Computed values

[r2SCAN+rVV10] RbAuIn2 (Cmcm): computed Eg = 0.00 eV
[r2SCAN] MgSmBa2N3 (C2/m) (remark: 4f levels left out): computed Eg = 0.87 eV
[HSE06] CuGa2PS2 (I-4m2): computed Eg = 1.63 eV
[r2SCAN] ZrZnBa2S5 (Pmc21): computed Eg = 1.54 eV
[HSE06] alpha-Mo3Bi2O12: computed Eg = 3.52 eV [observed: band gap 2.88 eV]
[r2SCAN] Zn2O (P42/mmc): computed Eg = 0.00 eV
[GW (G₀W₀@r2SCAN)] MgO (Pm-3m): computed Eg = 5.42 eV [observed: MgO (rock-salt, Fm-3m): band gap 7.8 eV (approximate)]
[r2SCAN] AlMn4Ti4 (P3m1): computed Eg = 0.00 eV
[r2SCAN] Zr2HfO6 (R-3m): computed Eg = 4.56 eV
[HSE06] CuCaAs (P4/nmm): computed Eg = 0.38 eV
[HSEsol] SrGe2VO6 (C2/c): computed Eg = 1.59 eV
[r2SCAN] Ir9Rh3Fe4 (P4/mmm): computed Eg = 0.00 eV
[r2SCAN] Ga3Be7Pt8Co2 (P4/mmm): computed Eg = 0.00 eV
[HSE06] low-temperature Li3AsO4: computed Eg = 6.51 eV
[HSE06] AlLiB4C4 (C2/m): computed Eg = 1.29 eV
[HSE06] BaMg2O3 (Immm): computed Eg = 4.71 eV
[DD-r2SCANH with spin-orbit coupling] Ge3N4 (I-43d): computed Eg = 3.94 eV
[HSE06] TlCd3O(OH)4F3 (P1): computed Eg = 2.70 eV
[HSE06] MnO (Pca21): computed Eg = 1.87 eV [observed: MnO (Fm-3m): band gap 3.9 eV]
[HSE06] B2O3 (P1): computed Eg = 8.31 eV [observed: B2O3 (amorphous): optical gap 7.2 eV]
[r2SCAN+U] Cu2NaO2 (C2/m): computed Eg = 1.46 eV [observed: Cu2NaO2 (Pnma): optical gap 2.25 eV (for light polarised along the Cu²⁺ chains, between 7 and 300 K, by spectroscopic ellipsometry, on a single crystal)]
[r2SCAN+rVV10] Sn4YCsS10 (P-1): computed Eg = 1.93 eV
[r2SCAN] Ge2ON2 (P-1): computed Eg = 2.21 eV
[r2SCAN] Ga5CaSi3 (C2/m): computed Eg = 0.00 eV
[r2SCAN] Pd2CuF6 (Pbca): computed Eg = 1.36 eV
[HSE06] Ba2Fe3O7 (I-4): computed Eg = 3.57 eV
[HSE06] RuCoLiO4 (Imma): computed Eg = 0.00 eV
[HSEsol] InBaNaP2 (I-4m2): computed Eg = 0.93 eV
[HSE06] ScCsO2 (Cmce): computed Eg = 4.85 eV
[HSE06] Y5AsP3 (Cm): computed Eg = 0.00 eV
[r2SCAN+rVV10] TiVMoSe5 (Pmn21): computed Eg = 0.00 eV
[r2SCAN] NbZrBaSe5 (P-1): computed Eg = 0.28 eV